First-principles data

Calculations on TaMoN (P4/nmm, No. 129) with PBE yield a unit-cell edge length a of 3.092 Å and a c-axis lattice parameter of 7.827 Å. In the lab, it shows a = 3.081, c = 7.8 Å (diffraction). With PBE, we obtain for SiO2 (Pna21, No. 33) a unit-cell edge length a of 5.133 Å, a b lattice parameter of 7.114 Å, a c-axis lattice parameter of 5.084 Å, a density ρ of 2.150 g cm⁻³, an avg. NN distance r_NN of 1.625 Å and a shortest interatomic distance of 1.625 Å. Measurements on SiO2 (amorphous, fused quartz glass) find a density of 2.2 g/cm³ (293 K).